Ba2Ce(CO3)3F (P21/m): theory against experiment

Volume: calculated: r²SCAN+U 13.53 Å³/atom | lab: 13.60 Å³/atom (diffraction); 13.55 Å³/atom (diffraction)
Density: calculated: r²SCAN+U 4.71 g/cm³ | lab: 4.7 g/cm³ (kukharenkoite-(Ce))